Computed values

| Formula | Symmetry | Case | experimental value | Theory | Remark | Ionization energy [eV] |
|---|---|---|---|---|---|---|
| orthorhombic SnSeS (110) surface | Imma, No. 74 | 10.8 Å slab | - | HSE06@PBE | - | 6.42 |
| trigonal InGaAs₂ (11-20) surface | P3m1, No. 156 | 4.2 Å slab | - | DFT-LDA | - | 5.51 |
| HfZrO4 | P21 | (001) surface, 5.2 Å film | - | GGA-PBEsol | - | 3.87 |
| orthorhombic MgGeAs₂ (010) surface | Pna2₁, No. 33 | 8.4 Å slab | - | PBEsol+D3 | - | 5.24 |
| hexagonal HgS (10-10) surface | P6₃mc, No. 186 | 11.0 Å slab | HgS (phase not stated): ionisation energy = 5.9 eV (photoelectric threshold) | HSE | - | 6.07 |
| ferroelectric orthorhombic ZrO₂ (100) surface | - | 7.9 Å slab | - | GGA-PBEsol | - | 7.34 |
| alpha-SnSe | Pnma, No. 62 | nanosheet, 2-layer | SnSe (orthorhombic (GeS-type, Pnma)): ionisation energy = 4.92 eV ((100) face, XPS secondary cut-off) | r²SCAN | - | 4.52 |
| AlSb (110) surface | - | 13.2 Å slab | ionisation energy = 5.22 eV ((110) face) | PW91 | - | 4.72 |
| trigonal Si₂GeSn (11-20) surface | P3m1, No. 156 | 4.1 Å film with H-terminated surfaces | - | GGA-PBE | - | 5.38 |
| wurtzite GaP | P63mc | (10-10) surface, 6.7 Å film | GaP (F-43m): ionisation energy = 5.83 eV (photothreshold) | PBE+D3(BJ) | - | 5.36 |
| Sb₂Te₃ | - | nanosheet | - | r2SCAN+D3(BJ) | - | 5.08 |
| bulk Janus 3R-MoSSe | - | nanosheet, 3-layer | - | r2SCAN+rVV10 | doubtful | 4.16 |
| InBP2 | R3m | (11-20) surface, 7.3 Å film | - | r2SCAN+SOC | - | 5.15 |
| chalcopyrite CuGaS₂ (110) surface | I-42d, No. 122 | 7.5 Å slab | - | WC | - | 5.38 |
| rhombohedral MgCdS₂ (11-20) surface | R3m, No. 160 | 8.1 Å slab | - | r²SCAN | - | 6.54 |
| monoclinic In₂GaAl₂P₅ (010) surface | Cm, No. 8 | 6.0 Å slab | - | r²SCAN | - | 5.69 |
| InGaP2 | P3m1 | (11-20) surface, 8.0 Å film | - | r2SCAN+D3(BJ) | - | 5.63 |
| SiO₂ | - | thin film exposing the (001) face, slab thickness of about 8 Å | - | r²SCAN | - | 7.20 |
| CdZnO2 | R3m | (11-20) surface, 8.3 Å film | - | GGA-PBEsol | - | 5.64 |
| rhombohedral BiSbSe₂Te | R3m, No. 160 | nanosheet, layer number N = 1 | - | r2SCAN+D3(BJ) | - | 5.77 |
| orthorhombic GeSiO₄ (010) surface | Cmmm, No. 65 | 12.3 Å slab | - | PBEsol+D3(BJ) | - | 7.80 |
| C | - | oxygen substitutional in a sheet, 1 out of 32 | - | PW91 | - | 4.00 |
| orthorhombic InAlN₂ (010) surface | Pmc2₁, No. 26 | 11.6 Å slab | - | DFT-LDA | - | 5.44 |
| WSeTe | Pnma | sheet, 2 layers | - | r2SCAN+D3(BJ) | - | 4.92 |